DFT results

As measured, InSb2S4Cl (C2/m) has a band gap of 1.8 eV (UV-vis diffuse reflectance). G0W0 from r2SCAN gives InSb2S4Cl (C2/m) (on the r2SCAN+rVV10 structure) a calculated band gap of 2.4 eV. Measurements on Sr2CaWO6 (P21/c) find an optical gap of 3.6 eV (at room temperature, from the onset of optical absorption). r2SCANh predicts that Sr2CaWO6 (P21/c) has a calculated band gap of 4.5 eV. r2SCANh predicts that orthorhombic CsPbBr3 (Pnma) has a calculated band gap of 2.9 eV. Experiment gives Tl2Cu2SnS4 (Ibam) a band gap of 1.4 eV (powder). HSE06 predicts that Tl2Cu2SnS4 (Ibam) (on the r2SCAN structure) has a calculated band gap of 1.0 eV.